Calculated properties

formula & symmetry & case & theory & remark & result & experimental value \\
\hline
Ba₂Lu₂O₅ & P4/mmm & N at the O position (6-fold site), 1 in 20 & r2SCAN+rVV10 & - & theoretical widest gap near the Fermi level 2.171 eV; theoretical gap between filled and empty levels 0.000 eV & - \\
chalcopyrite CuAlSe2 & I-42d & Ir substituting for Cu, 1 in 10 & PBEsol0 & - & theoretical widest gap near the Fermi level 2.193 eV; theoretical gap between filled and empty levels 2.193 eV; net spin moment of the cell 2 μB; largest spin moment on one atom 1.281 μB & undoped CuAlSe2 (chalcopyrite, I-42d): band gap 2.71 eV \\
BiCrF₆ & R-3 & neutral interstitial Cr, 32-atom cell & hybrid DFT (HSE06) & doubtful: the run may have ended in a false, metastable or unconverged electronic or spin state & theoretical widest gap near the Fermi level 2.052 eV; theoretical gap between filled and empty levels 0.000 eV & - \\
La₃O₄At & P4/mmm & - & DD-RSH-CAM & - & theoretical widest gap near the Fermi level 4.496 eV; theoretical gap between filled and empty levels 4.496 eV & - \\
In2GaAlN4 & I-4 & Cd substituting for In (site 1 of 2), 25% Cd & SCAN & - & theoretical widest gap near the Fermi level 0.757 eV; theoretical gap between filled and empty levels 0.000 eV & - \\
Pb₂SSe & Cmmm & - & hybrid DFT (HSE06) & - & theoretical widest gap near the Fermi level 0.784 eV; theoretical gap between filled and empty levels 0.784 eV & PbS0.5Se0.5 (alloy, Fm-3m): band gap 0.33 eV (300 K) \\
GaTaO₄ & Pnc2 & neutral Ta-on-Ga antisite, 24-atom cell & DD-RSH-CAM & - & theoretical widest gap near the Fermi level 3.693 eV; theoretical gap between filled and empty levels 2.279 eV & undoped GaTaO4 (P2/c): band gap 4.61 eV (powder, diffuse reflectance) \\
MgO₈Cl₂ & P2₁/c & Se at the Cl position, 1 in 8 & hybrid DFT (HSE06) & doubtful: the cell isn't fully relaxed & theoretical widest gap near the Fermi level 4.271 eV; theoretical gap between filled and empty levels 2.521 eV; net spin moment of the cell 1 μB; largest spin moment on one atom 0.727 μB & - \\
tetragonal SiS₂ & I-42d & Mg at the Si position, 1 in 8 & B1WC & - & theoretical widest gap near the Fermi level 3.310 eV; theoretical gap between filled and empty levels 0.000 eV; net spin moment of the cell 2 μB; largest spin moment on one atom 0.226 μB & - \\
CaMgTi2O6 & R3 & - & DFT (PBEsol) & - & theoretical widest gap near the Fermi level 3.578 eV; theoretical gap between filled and empty levels 3.578 eV & - \\
MnCr2Se4 & Fd-3m & neutral Cr-on-Mn antisite, 28-atom cell & hybrid DFT (HSE06) & - & theoretical widest gap near the Fermi level 0.551 eV; theoretical gap between filled and empty levels 0.000 eV; net spin moment of the cell 43 μB; largest spin moment on one atom 4.436 μB & - \\
MgGeP2 & I-42d & Bi substituting for P, 12.5% Bi & hybrid DFT (HSE06) & - & theoretical widest gap near the Fermi level 1.685 eV; theoretical gap between filled and empty levels 1.685 eV & undoped MgGeP2 (sphalerite, F-43m): band gap 2.0 eV \\
alpha-SrSiO₃ & - & - & hybrid DFT (HSE06) & - & theoretical widest gap near the Fermi level 6.420 eV; theoretical gap between filled and empty levels 6.420 eV & - \\
TlPO₄ & Cmcm & In at the Tl position, 1 in 6 & HSEsol & - & theoretical widest gap near the Fermi level 2.675 eV; theoretical gap between filled and empty levels 2.675 eV & - \\
Cu₂InAlO₄ & Pmma & neutral O monovacancy (next to 2 Al, 1 Cu and 1 In), 32-atom cell & hybrid DFT (HSE06) & - & theoretical widest gap near the Fermi level 2.543 eV; theoretical gap between filled and empty levels 2.543 eV & - \\
ZnGaAlS4 & I-4 & Cu substituting for Zn, 1 in 5 & HISS & - & theoretical widest gap near the Fermi level 2.659 eV; theoretical gap between filled and empty levels 1.711 eV; net spin moment of the cell 1 μB; largest spin moment on one atom 0.580 μB & - \\
RbH4VO2F4 & C2/c & neutral F vacancy (site 1 of 2), 24-atom cell & hybrid DFT (HSE06) & doubtful & theoretical widest gap near the Fermi level 2.311 eV & - \\
HfPt₃S₈ & C2/m & - & rVV10 & - & theoretical widest gap near the Fermi level 0.461 eV; theoretical gap between filled and empty levels 0.461 eV & - \\
In₃Ga₂As₄Sb & Cm & neutral F in an interstitial position, 30-atom cell & hybrid DFT (HSE06) & - & theoretical widest gap near the Fermi level 0.228 eV; theoretical gap between filled and empty levels 0.000 eV & - \\
Ga₆P₂AsSb₃ & P1 & neutral interstitial Ga, 24-atom cell & r2SCAN-L & - & theoretical widest gap near the Fermi level 0.291 eV; theoretical gap between filled and empty levels 0.000 eV & - \\
MgGa₂SnO₆ & R3 & neutral Mg monovacancy, 40-atom cell & hybrid DFT (HSE06) & - & theoretical widest gap near the Fermi level 2.701 eV; theoretical gap between filled and empty levels 0.398 eV; net spin moment of the cell 2 μB; largest spin moment on one atom 0.351 μB & - \\
WO₃ & P-42₁m & Sn at the W position, 1 in 8 & DFT (PBEsol) & doubtful: the moment doesn't fit the electron count, so bands are partly filled on this k-mesh & theoretical widest gap near the Fermi level 1.753 eV; theoretical gap between filled and empty levels 0.000 eV & undoped WO3 (P21/c): band gap 2.7 eV (indirect) \\
Cu₃VSe₂Te₂ & Cmm2 & neutral vanadium-on-Te antisite, 32-atom cell & r2SCAN+rVV10 & - & theoretical widest gap near the Fermi level 0.569 eV; theoretical gap between filled and empty levels 0.569 eV & - \\
Mg₂CdHgTe₄ & P3m1 & Ga at the Hg position, 1 in 4 & DD-PBE0 & doubtful & theoretical widest gap near the Fermi level 0.652 eV; net spin moment of the cell 0.500 μB; largest spin moment on one atom 0.113 μB & - \\
In₄Ga₂AlP₇ & R3m & Cd at the In position (site 3 of 4), 1 in 12 & DFT (r2SCAN) & doubtful & theoretical widest gap near the Fermi level 0.826 eV & - \\
Ce₃Pt₃Bi₄ & I-43d & - & M11 & - & theoretical widest gap near the Fermi level 5.376 eV; theoretical gap between filled and empty levels 5.376 eV & band gap 0.01 eV (cubic Y3Au3Sb4 type, small hybridization gap, from transport, activation-type resistivity) \\
SrSi2-type BaSi₂ & - & - & revPBE0 & - & theoretical widest gap near the Fermi level 0.881 eV; theoretical gap between filled and empty levels 0.881 eV & BaSi2 (orthorhombic): band gap 1.3 eV (polycrystal, resistivity vs temperature) \\
NaVF₄ & P2₁/c & Cl at the F position (site 3 of 4), 1 in 32 & SOGGA & - & theoretical widest gap near the Fermi level 1.059 eV; theoretical gap between filled and empty levels 0.000 eV & - \\
K₂CdN₁₂ & C2/m & neutral N monovacancy (site 5 of 6), 45-atom cell & hybrid DFT (HSE06) & - & theoretical widest gap near the Fermi level 2.880 eV; theoretical gap between filled and empty levels 1.326 eV; net spin moment of the cell 1 μB; largest spin moment on one atom 0.205 μB & - \\
anti-bixbyite Mg₃N₂ & - & Pt at the Mg position, 1 in 24 & DSH & - & theoretical widest gap near the Fermi level 2.410 eV; theoretical gap between filled and empty levels 2.410 eV & undoped Mg3N2 (Ia-3): band gap 2.8 eV \\
YSeF & P6₃/mmc & - & LAK & - & theoretical widest gap near the Fermi level 2.442 eV; theoretical gap between filled and empty levels 2.442 eV & - \\
Rb₂BaO₂ & C2/m & Na at the Ba position, 1 in 7 & hybrid DFT (HSE06) & - & theoretical widest gap near the Fermi level 0.701 eV; theoretical gap between filled and empty levels 0.000 eV; net spin moment of the cell 1 μB; largest spin moment on one atom 0.149 μB & - \\